## clinopyroxene MgCaSi2O6
rigid-ion Morse (force field) results
V/N: 11 Å³/atom
observed: volume 10.98 Å³/atom (diffraction)

## SbSBr (space group Pnma), +1.2% biaxial strain in the (100) plane
PBE+D3(BJ) results
V/N: 26 Å³/atom
observed: unstrained SbSBr (Pnma): volume 26.01 Å³/atom (diffraction)

## InAl5Sb6 (space group P31m, no. 157)
RPBE results
V/N: 32 Å³/atom

## SiO2 (space group Fd-3m, no. 227), at p = 1.5 GPa
non-SCC DFTB (tight binding) results
V/N: 16 Å³/atom
observed: SiO2 (Fd-3m) at ambient pressure: volume 15.04 Å³/atom (diffraction)

## Co4GeSi3 (space group R3, no. 146)
MACE-MPA-0 (machine-learned potential) results
V/N: 11 Å³/atom

## SnGe (space group Pmm2, no. 25)
GFN1-xTB (tight binding) results
V/N: 28 Å³/atom

## WTa2HfC4 (space group R3m, no. 160), under biaxial strain of -2% in the (0001) plane
PBEsol results
V/N: 11 Å³/atom

## Al2SeS (space group R3m, no. 160), under biaxial strain of +1.2% in the (0001) plane
PBE+D3(BJ) results
V/N: 23 Å³/atom

## Mg4SeTe3 (space group P3m1, no. 156), under biaxial strain of -1% in the (0001) plane
SevenNet-l3i5 (machine-learned potential) results
V/N: 32 Å³/atom

## HgPbSSe (space group R3m, no. 160)
SevenNet-l3i5 (machine-learned potential) results
V/N: 26 Å³/atom

## TiCr2S4 (space group C2/m, no. 12), ε_[001] = -1%, uniaxial
PBEsol results
V/N: 16 Å³/atom

## Ru2LaP2 (space group I4/mmm, no. 139), under biaxial strain of +1.2% in the (110) plane
CHGNet 0.3.0 (machine-learned potential) results
V/N: 18 Å³/atom

## wurtzite-derived ZnSiN2, under biaxial strain of +1% in the (001) plane
PBEsol results
V/N: 10 Å³/atom

## AlSb (space group Cmcm)
r2SCAN results
V/N: 25 Å³/atom
observed: AlSb (F-43m): volume 28.86 Å³/atom (diffraction)

## Pb2SeTe (space group P4/mmm, no. 123), P2/m-ordered, unlike-pair fraction 67%
PBE results
V/N: 33 Å³/atom

## MoW2O9 (space group Cmmm, no. 65), under biaxial strain of -3% in the (010) plane
PET-OMat-S (machine-learned potential) results
V/N: 15 Å³/atom